{"compound": "YAu₄Mg₂", "space_group": "I4/mmm", "method": "r²SCAN", "volume per atom [Å³/atom]": 19}
{"compound": "V9Cr4", "space_group": "R-3m", "method": "PET-OMat-S (machine-learned potential)", "volume per atom [Å³/atom]": 13}
{"compound": "SOI₂", "space_group": "P2₁/c", "system": "P = 1 GPa", "method": "r2SCAN+D3(BJ)", "volume per atom [Å³/atom]": 28}
{"compound": "TiTa2Ge6", "space_group": "C222", "system": "+0.8% uniaxial strain along [001]", "method": "r²SCAN", "volume per atom [Å³/atom]": 16}
{"compound": "PtPd2Ge4", "space_group": "R-3m", "method": "GGA-PBEsol", "volume per atom [Å³/atom]": 17}
{"compound": "CdMoF6", "space_group": "R-3", "system": "+0.8% biaxial strain in the (0001) plane", "method": "r2SCAN+rVV10", "volume per atom [Å³/atom]": 14}
{"compound": "rock-salt LaN", "space_group": "Fm-3m", "system": "at 6 GPa", "method": "GGA-PBEsol", "volume per atom [Å³/atom]": 17, "measured": "LaN (Fm-3m) at ambient pressure: volume 18.50 Å³/atom (diffraction)"}
{"compound": "CuSbAs₂", "space_group": "I-42d", "system": "+1.5% (001) biaxial strain", "method": "GGA-PBEsol", "volume per atom [Å³/atom]": 24}
{"compound": "ZnTl₃AsSe₄", "space_group": "P1", "system": "+1% (001) biaxial strain", "method": "HSE", "volume per atom [Å³/atom]": 30}
{"compound": "CuSc2AlO5", "space_group": "P3m1", "method": "r2SCAN+rVV10", "volume per atom [Å³/atom]": 11}
{"compound": "Hf₅S₂Se₆Te₂", "space_group": "P3m1", "system": "-1.2% (0001) biaxial strain", "method": "rev-vdW-DF2", "volume per atom [Å³/atom]": 25}
{"compound": "NiRh₂S₄", "space_group": "Fd-3m", "method": "PET-OMat-S (machine-learned potential)", "volume per atom [Å³/atom]": 16}
{"compound": "C₁₀H₆S₂", "space_group": "P-1", "method": "rVV10", "volume per atom [Å³/atom]": 11, "measured": "volume 11.80 Å³/atom (298 K, diffraction)"}
{"compound": "cubic antiperovskite Ca₃GeO", "system": "P = 3 GPa", "method": "HSE", "volume per atom [Å³/atom]": 20, "measured": "Ca3GeO (Pm-3m) at ambient pressure: volume 21.14 Å³/atom (diffraction)"}
{"compound": "AgBiTe₂", "space_group": "P4/mmm", "method": "vdW-DF-cx", "volume per atom [Å³/atom]": 29, "measured": "AgBiTe2 (P-3m1): volume 29.89 Å³/atom (diffraction)"}
{"compound": "CsRbNa₂SeS", "space_group": "C2", "method": "HSE", "volume per atom [Å³/atom]": 31}
{"compound": "Sr₂Ir₂GeSi", "space_group": "P4mm", "method": "DFT-LDA", "remark": "doubtful: it relaxed to a cell whose proportions differ from the given one's by over 8%", "volume per atom [Å³/atom]": 22}
{"compound": "Sb4Te3", "space_group": "R-3m", "system": "-4.5% uniaxial strain along [11-20]", "method": "HSE", "volume per atom [Å³/atom]": 32}
{"compound": "orthorhombic Cu₂ZnSiS₄", "method": "GGA-PBEsol", "volume per atom [Å³/atom]": 18, "measured": "volume 18.26 Å³/atom (296 K, diffraction)"}
{"compound": "CoNiGe₂Si₂", "space_group": "R3m", "system": "P = 2.5 GPa", "method": "MACE-MPA-0 (machine-learned potential)", "volume per atom [Å³/atom]": 14}
{"compound": "SO₂", "space_group": "Aea2", "system": "P = 0.5 GPa", "method": "rev-vdW-DF2", "volume per atom [Å³/atom]": 17, "measured": "SO2 (Aea2) at ambient pressure: volume 18.45 Å³/atom (143 K, diffraction)"}
{"compound": "Ga₅NPAs₃", "space_group": "Cm", "system": "P = 4 GPa", "method": "PET-OMat-S+D3(BJ) (machine-learned potential)", "volume per atom [Å³/atom]": 19}
{"compound": "PtPd₂Al", "space_group": "Fmmm", "method": "EAM (force field)", "remark": "doubtful", "volume per atom [Å³/atom]": 15}
{"compound": "TaNbC2", "space_group": "C2/m", "method": "r²SCAN", "volume per atom [Å³/atom]": 13}